Calculated properties

We ran GGA-PBE on BaSrCoNiO5 (Pmmm) (at 6 GPa) and found that its magnetic moment is 0.5 μB/atom.
When TiGeC2 (P6_3mc) is calculated with GGA-PBE (remark: doubtful), the hole mass (harmonic mean over directions) is 1.116 m_e.
Measurements on CuAlCr4S8 (cubic breathing pyrochlore (A-site ordered spinel), F-43m) at ambient pressure find a = 9.903 Å (25 K, powder XRD). We ran GGA-PBEsol on CuAlCr4S8 (F-43m) (at 4 GPa) and found that its lattice constant a is 9.710 Å, its density is 4.026 g/cm³, its mean distance to the nearest neighbour is 2.263 Å, its shortest distance from Al to its first shell of neighbours is 2.248 Å, its longest distance from Al to its first shell of neighbours is 2.248 Å and its change in volume is -3.542 %.
When In2Al2N3As (Pm) (+3.38% shear strain between [100] and [010]) is calculated with GGA-PBEsol, the calculated band gap is 0.0 eV.
When WMoN2 (P-6m2) is calculated with GGA-PBEsol, the formation energy is -0.5 eV/atom.
When a 2D slab of WSe2 is calculated with GGA-PBEsol, the mean distance to the nearest neighbour is 2.524 Å, the height between the outermost atoms is 3.348 Å, the lattice constant a is 3.271 Å and the mean distance from the Se site to its 3 nearest neighbours is 2.524 Å.
We ran LDA+U on CoMgCr4O8 (F-43m) (remark: not the ground state) and found that its largest spin moment on one atom is 2.935 μB.
Measurements on Mg2Pb (Fm-3m) find a bulk modulus of 38.6 GPa. We ran vdW-DF-cx on Mg2Pb (Fm-3m) and found that its bulk modulus is 42 GPa.
We ran MACE-MPA-0 (machine-learned potential) on Ru3PtNi3Ge4 (P3m1) and found that its elastic constant C44 is 38.10 GPa, its Poisson's ratio (Hill average) is 0.396, its longitudinal speed of sound in a polycrystal is 4.971 km/s, its transverse speed of sound in a polycrystal is 2.061 km/s and its elastic Debye temperature is 286.6 K.
We ran GGA-PBEsol on Ti2Pt2GeSi (R3m) (biaxially strained by +1% in the (11-20) plane) and found that its lattice constant a is 4.178 Å, its lattice constant c is 20.59 Å, its density is 9.477 g/cm³, its mean distance to the nearest neighbour is 2.536 Å, its shortest distance from Pt to its first shell of neighbours is 2.520 Å and its longest distance from Pt to its first shell of neighbours is 2.615 Å.
We ran PET-OMAD-S (machine-learned potential) on Ga7Sb6As (R3m) and found that its bulk modulus is 50 GPa.
We ran MS2 on BC8 Ge and found that its density of states within about 0.2 eV of the Fermi level is 0.140 states/eV per atom.